DFT results

At the r²SCAN+rVV10, averaged at 300 K level, Cs<sub>2</sub>AgPBr<sub>6</sub> (space group Fm-3m, cubic) shows a ⟨m<sub>h</sub>*⟩ of 0.35 mₑ. At the r²SCAN+rVV10, averaged at 300 K level, Li<sub>2</sub>HgO<sub>2</sub> (space group I4/mmm, tetragonal) shows a ⟨m<sub>h</sub>*⟩ of 1.93 mₑ. According to a calculation of effective masses (r²SCAN on HSE06's structure, without spin-orbit coupling), CuGe<sub>2</sub>N<sub>3</sub> (space group Cmc2<sub>1</sub>, orthorhombic) has a ⟨m<sub>h</sub>*⟩ of 6.33 mₑ, an electron DOS mass of 0.20 mₑ, an effective electron mass m<sub>n</sub>* in the direction of lowest mass of 0.15 mₑ, a largest principal value of the conduction-band effective mass tensor of 0.26 mₑ, an energy of the next band above the CBM at the same k-point, relative to the CBM of 2.42 eV and a valence-band DOS effective mass of 10.53 mₑ. According to r²SCAN, averaged at 300 K, PbInCl<sub>3</sub> (space group R3c, rhombohedral) has a ⟨m<sub>h</sub>*⟩ of 1.922 mₑ. At the r²SCAN+rVV10, averaged at 300 K level, BiOAt (space group P4/nmm, tetragonal) shows a ⟨m<sub>h</sub>*⟩ of 0.53 mₑ. At the r²SCAN, averaged at 300 K level, Na<sub>2</sub>BiSbS<sub>4</sub> (space group Ccc2, orthorhombic) shows a ⟨m<sub>h</sub>*⟩ of 0.46 mₑ. At the a calculation of effective masses (r²SCAN on HSE06's structure, without spin-orbit coupling) level, BaSrHfSnO<sub>6</sub> (space group F-43m, cubic) shows a ⟨m<sub>h</sub>*⟩ of 1.98 mₑ, an electron DOS mass of 0.37 mₑ, an effective electron mass m<sub>n</sub>* in the direction of lowest mass of 0.38 mₑ, a largest principal value of the conduction-band effective mass tensor of 0.38 mₑ, an energy of the next band above the CBM at the same k-point, relative to the CBM of 0.66 eV and a valence-band DOS effective mass of 6.16 mₑ. According to r²SCAN, averaged at 300 K, Ba2TaSbO6 (space group R3) has a ⟨m<sub>h</sub>*⟩ of 0.76 mₑ. At the a calculation of effective masses (r²SCAN on HSE06+D3's structure, without spin-orbit coupling) level, GaSeI (space group Pmn21) shows a ⟨m<sub>h</sub>*⟩ of 0.74 mₑ, an electron DOS mass of 0.30 mₑ, an effective electron mass m<sub>n</sub>* in the direction of lowest mass of 0.19 mₑ, a largest principal value of the conduction-band effective mass tensor of 0.48 mₑ, an energy of the next band above the CBM at the same k-point, relative to the CBM of 0.49 eV and a valence-band DOS effective mass of 1.40 mₑ. According to r²SCAN, averaged at 300 K, orthorhombic ZnSiN2 (space group Pna21) has a ⟨m<sub>h</sub>*⟩ of 1.35 mₑ. At the r²SCAN+rVV10, averaged at 300 K level, BiMnS<sub>2</sub>Br (space group C2/m, monoclinic) shows a ⟨m<sub>h</sub>*⟩ of 0.92 mₑ. According to r²SCAN+rVV10, averaged at 300 K, ZnBe<sub>2</sub>I<sub>4</sub>Br<sub>2</sub> (space group P4<sub>2</sub>/m, tetragonal) has a ⟨m<sub>h</sub>*⟩ of 2.33 mₑ. According to r²SCAN+rVV10, averaged at 300 K, Tl2HfCl6 (space group Fm-3m) has a ⟨m<sub>h</sub>*⟩ of 1.52 mₑ. At the r²SCAN+rVV10, averaged at 300 K level, HgScGaI<sub>6</sub> (space group P312, trigonal) shows a ⟨m<sub>h</sub>*⟩ of 0.92 mₑ. At the r²SCAN, averaged at 300 K level, NaCrGeS<sub>4</sub> (space group Pm, monoclinic) shows a ⟨m<sub>h</sub>*⟩ of 1.38 mₑ. Experimentally, MoSe2 (P63/mmc) has a hole mass of 0.6 m_e (monolayer, 80 K, micro-ARPES). According to r²SCAN, averaged at 300 K, 2H-molybdenum diselenide (space group P6<sub>3</sub>/mmc, hexagonal) has a ⟨m<sub>h</sub>*⟩ of 1.05 mₑ. According to r²SCAN+rVV10, averaged at 300 K, Mn3GeSeS3 (space group R3m) has a ⟨m<sub>h</sub>*⟩ of 0.11 mₑ. Measurements on LaCuOSe (P4/nmm) find a hole mass of 1.6 m_e (film, 1.7e+21 carriers per cm³, Mg-doped, degenerate, Drude analysis with Hall data, free-carrier absorption). According to r²SCAN, averaged at 300 K, lanthanum copper oxyselenide (space group P4/nmm, tetragonal) has a ⟨m<sub>h</sub>*⟩ of 0.872 mₑ. According to r²SCAN, averaged at 300 K, TlSn<sub>2</sub>Se<sub>2</sub>Cl (space group Pmn2<sub>1</sub>, orthorhombic) has a ⟨m<sub>h</sub>*⟩ of 0.23 mₑ. According to r²SCAN, averaged at 300 K, GaSbO4 (space group Cmmm) has a ⟨m<sub>h</sub>*⟩ of 1.48 mₑ. Experimentally, GaSe (phase not stated) has a hole mass of 0.5 m_e (density-of-states, approximate value, p-type, Hall constant). According to r²SCAN+D4, averaged at 300 K, gallium selenide (space group P-3m1, trigonal) has a ⟨m<sub>h</sub>*⟩ of 0.38 mₑ. According to r²SCAN, averaged at 300 K, Ga<sub>3</sub>BO<sub>6</sub> (space group Cm, monoclinic) has a ⟨m<sub>h</sub>*⟩ of 8.97 mₑ. At the r²SCAN+D4, averaged at 300 K level, AgAuI2Cl2 (space group C2/c) shows a ⟨m<sub>h</sub>*⟩ of 2.50 mₑ. At the r²SCAN, averaged at 300 K level, GeBr2 (space group Pbcn) shows a ⟨m<sub>h</sub>*⟩ of 0.54 mₑ. At the r²SCAN, averaged at 300 K level, Zn<sub>2</sub>(SO<sub>4</sub>)S (space group P2<sub>1</sub>, monoclinic) shows a ⟨m<sub>h</sub>*⟩ of 3.04 mₑ. According to r²SCAN+U, averaged at 300 K, LiNi<sub>2</sub>CrO<sub>4</sub> (space group P2/m, monoclinic) has a ⟨m<sub>h</sub>*⟩ of 1.48 mₑ. At the a calculation of effective masses (r²SCAN on HSE06's structure, without spin-orbit coupling) level, Mg<sub>6</sub>SbPN<sub>2</sub> (space group P4/mmm, tetragonal) shows a ⟨m<sub>h</sub>*⟩ of 0.41 mₑ, an electron DOS mass of 0.60 mₑ, an effective electron mass m<sub>n</sub>* in the direction of lowest mass of 0.26 mₑ, a largest principal value of the conduction-band effective mass tensor of 0.31 mₑ, an energy of the next band above the CBM at the same k-point, relative to the CBM of 1.23 eV and a valence-band DOS effective mass of 1.35 mₑ. According to r²SCAN, averaged at 300 K, ordered Mg<sub>0.75</sub>Zn<sub>0.25</sub>O (space group I4/mmm, tetragonal) has a ⟨m<sub>h</sub>*⟩ of 0.86 mₑ. At the r²SCAN, averaged at 300 K level, monoclinic silver(II) oxide shows a ⟨m<sub>h</sub>*⟩ of 1.36 mₑ. At the r²SCAN+D4, averaged at 300 K level, CuHgSBr (space group Pmma) shows a ⟨m<sub>h</sub>*⟩ of 1.13 mₑ. At the r²SCAN, averaged at 300 K level, GaGeP (space group Pmn2<sub>1</sub>, orthorhombic) shows a ⟨m<sub>h</sub>*⟩ of 0.18 mₑ. At the r²SCAN+rVV10, averaged at 300 K level, CuCd<sub>2</sub>InSe<sub>4</sub> (space group I-42m, tetragonal) shows a ⟨m<sub>h</sub>*⟩ of 0.94 mₑ.